Simulation summary

Compound & Space group & Case & Method & Calculated energy band gap [eV] & measured \\
\hline
tungsten triselenide (WSe3) & P21/m & - & HSE06 & 0.00 & - \\
Ca3Zn2Si4 & C2/m & - & SOGGA & 0.00 & - \\
zinc aluminum selenide (ZnAl2Se4) & I-42m & (101) surface plane, 4.9 Å thick & HSE06 & 2.12 & bulk ZnAl2Se4 (I-4): band gap = 3.52 eV (13 K, optical energy gap) \\
La2PAs & P4/mmm & (110) surface, 9.1 Å film & r2SCAN & 0.16 & - \\